Computed values

DFT-PBEsol predicts that InGa2N3 (space group I4/mmm, No. 139) (remark: without LO-TO splitting) has a highest zone-center phonon of 634 cm⁻¹. MACE-MPA-0 (machine-learned potential) predicts that TiHfSiGe (space group Pmm2, No. 25) (remark: doubtful; without LO-TO splitting) has a highest zone-center phonon of 319 cm⁻¹. DFT-PBEsol gives rutile TiO2 (space group P42/mnm) (remark: doubtful; without LO-TO splitting) a highest zone-center phonon of 794 cm⁻¹. In the lab, it shows a highest zone-centre phonon of 826 cm⁻¹ (rutile, Raman-active B2g mode). DFT-PBE gives MgSrSeTe (space group R3m, No. 160) (on the lattice of BaMgSeTe) (remark: without LO-TO splitting) a highest zone-center phonon of 206 cm⁻¹. DFT-PBEsol gives AlCuTe2 (space group P3m1, No. 156) (remark: without LO-TO splitting) a highest zone-center phonon of 355 cm⁻¹. WC gives γ-TiH (space group P42/mmc, No. 131) (+2.4% biaxial strain in the (001) plane) (remark: without LO-TO splitting) a highest zone-center phonon of 1432 cm⁻¹. DFT-PBEsol gives TiTaC2 (space group Pmmn) (+2.4% uniaxial strain along [100]) (remark: without LO-TO splitting) a highest zone-center phonon of 657 cm⁻¹. r²SCAN+rVV10 gives Se (space group P3121) (remark: without LO-TO splitting) a highest zone-center phonon of 230 cm⁻¹. When it is measured, the highest zone-centre phonon is 29.5 meV (trigonal, A1 mode, Raman). DFT-PBEsol predicts that ordered PtS0.5Se0.5 (space group P-6m2, No. 187) (remark: without LO-TO splitting) has a highest zone-center phonon of 174 cm⁻¹. PET-MAD-S 1.6+D3(BJ) (machine-learned potential) predicts that trigonal Te (space group P3121, No. 152) (-1.5% biaxial strain in the (11-20) plane) (remark: without LO-TO splitting) has a highest zone-center phonon of 137 cm⁻¹. In the lab, unstrained Te (P3221) shows a highest zone-centre phonon of 142 cm⁻¹ (Raman). optB88-vdW gives zinc-blende GaSb (space group F-43m) (remark: without LO-TO splitting) a highest zone-center phonon of 213 cm⁻¹. As measured, it has a highest zone-centre phonon of 225.6 cm⁻¹ (zinc blende, Raman scattering). LAK predicts that rutile SnO2 (+1.6% uniaxial strain along [001]) (remark: without LO-TO splitting) has a highest zone-center phonon of 757 cm⁻¹. In the lab, unstrained SnO2 (rutile (cassiterite), P42/mnm) shows a highest zone-centre phonon of 773 cm⁻¹ (Raman). MACE-MPA-0 (machine-learned potential) predicts that ordered Ge0.4Si0.6O2 (space group C2, No. 5) (remark: without LO-TO splitting) has a highest zone-center phonon of 1133 cm⁻¹. rVV10 gives WSnS2Se2 (space group P3m1, No. 156) (remark: without LO-TO splitting) a highest zone-center phonon of 328 cm⁻¹. PET-OMat-S (machine-learned potential) predicts that SnV6Sb (space group Pm-3, No. 200) (remark: without LO-TO splitting) has a highest zone-center phonon of 256 cm⁻¹. GFN1-xTB (tight binding) predicts that a 2D sheet of ZrSSe (remark: without LO-TO splitting) has a highest zone-center phonon of 271 cm⁻¹.